Simulation summary

Within r²SCAN+rVV10, CuPS4 (C2/c, No. 15) is found to have an average volume per atom of 24.1 Å³ per atom.
Within DFT-r2SCAN, Eu3Ga2O7 (I4/mmm, No. 139) is found to have an average volume per atom of 12.1 Å³ per atom.
La2SeS2 (P-3m1) was studied in DFT-r2SCAN, where its average volume per atom equals 28.2 Å³ per atom.
HfMn6Ga6 (Amm2, No. 38) was studied in DFT-r2SCAN, where its average volume per atom equals 15.1 Å³ per atom.
Within DFT-PBEsol, AuCdSn (F-43m, No. 216) is found to have an average volume per atom of 23.0 Å³ per atom.
ussingite (Na2AlSi3O8(OH)) was studied in DFT-r2SCAN, where its average volume per atom equals 12.4 Å³ per atom. Experiment gives Na2AlSi3O8(OH) (P-1) a volume of 12.48 Å³/atom (diffraction).
KTh2Se6 (Immm, No. 71) was studied in DFT-r2SCAN, where its average volume per atom equals 29.1 Å³ per atom.
Within DFT-PBE, Ti3TaNb6 (P4mm, No. 99) is found to have an average volume per atom of 17.8 Å³ per atom.
CaGeB3 (P2/m, No. 10) was studied in DFT-PBE, where its average volume per atom equals 13.6 Å³ per atom.
Within DFT-r2SCAN, La3Cr2N6 (I4/mmm, No. 139) is found to have an average volume per atom of 13.5 Å³ per atom.
Within DFT-PBE, Th7Ni3 (P63mc, No. 186) is found to have an average volume per atom of 26.1 Å³ per atom. In experiments on it, the volume is 26.23 Å³/atom (diffraction).
Within DFT-r2SCAN, Fe2Te3Se (R-3, No. 148) is found to have an average volume per atom of 22.1 Å³ per atom.
SiAs2 (Pnnm, No. 58) was studied in r²SCAN+rVV10, where its average volume per atom equals 18.9 Å³ per atom. When SiAs2 (Pa-3) is measured, the volume is 18.21 Å³/atom (diffraction).
NaSrBr3 (R-3, No. 148) was studied in r²SCAN+rVV10, where its average volume per atom equals 33.2 Å³ per atom.
Within DFT-r2SCAN, SrOs2Ga2B (P4/mmm) is found to have an average volume per atom of 16.7 Å³ per atom.
Within r²SCAN+D4, GaTeI7 (Cm, No. 8) is found to have an average volume per atom of 47.3 Å³ per atom.
Within DFT-r2SCAN, RhAs2 (P21/c, No. 14) is found to have an average volume per atom of 17.5 Å³ per atom.
Within r²SCAN+rVV10, Na2RuO3 (C2/m, No. 12) is found to have an average volume per atom of 11.0 Å³ per atom. As measured, Na2RuO3 (C2/c) has a volume of 11.30 Å³/atom (diffraction).
K2PdF6 (P-3m1) was studied in DFT-r2SCAN, where its average volume per atom equals 14.5 Å³ per atom. As measured, K2PdF6 (P-3m1) has a volume of 14.68 Å³/atom (diffraction).
Within DFT-r2SCAN, La2CeO5 (Pbam, No. 55) is found to have an average volume per atom of 14.6 Å³ per atom.
BaRu2Sb2 (I4/mmm, No. 139) was studied in DFT-PBE, where its average volume per atom equals 24.8 Å³ per atom.
Within DFT-r2SCAN, Ag2Zr2F11 (Cmmm, No. 65) is found to have an average volume per atom of 16.1 Å³ per atom.
OsAlSi (P213) was studied in DFT-PBE, where its average volume per atom equals 16.1 Å³ per atom.
titanite-type CaAlTaO5 was studied in r²SCANh, where its average volume per atom equals 12.5 Å³ per atom. When CaAlTaO5 (P21/c) is measured, the volume is 12.47 Å³/atom (170 K, diffraction).
Zr2ZnGa2 (Fdd2, No. 43) was studied in DFT-r2SCAN, where its average volume per atom equals 17.9 Å³ per atom.
Li2Mg2V3F12 (P-31m, No. 162) was studied in r²SCAN+U, where its average volume per atom equals 11.3 Å³ per atom.
Sc2NbC2 (P-3m1, No. 164) was studied in DFT-r2SCAN, where its average volume per atom equals 14.6 Å³ per atom.
LiMn2F6 (P21/c, No. 14) was studied in DFT-PBE, where its average volume per atom equals 12.0 Å³ per atom.
Within r²SCAN+D4, Nb4I9Cl3 (P1) is found to have an average volume per atom of 31.8 Å³ per atom.
LiMnScF7 (Cc, No. 9) was studied in r²SCAN+U, where its average volume per atom equals 11.9 Å³ per atom.
Within DFT-r2SCAN, LuBeAlC2 (P3m1, No. 156) is found to have an average volume per atom of 11.1 Å³ per atom.
Within DFT-PBE, LaIrGa2 (Cmcm, No. 63) (without spin polarization) is found to have an average volume per atom of 20.6 Å³ per atom.